First-principles data

Within rev-vdW-DF2, 2H-molybdenum ditelluride (P63/mmc, no. 194) is found to have a volume of 25.4 Å³/atom. As measured, it has a volume of 24.96 Å³/atom (diffraction). Within DFT-PBEsol, VRh3 (Pm-3m) (+0.8% uniaxial strain along [001]) is found to have a volume of 13.4 Å³/atom. Experiment gives unstrained VRh3 (Pm-3m) a volume of 13.55 Å³/atom (diffraction).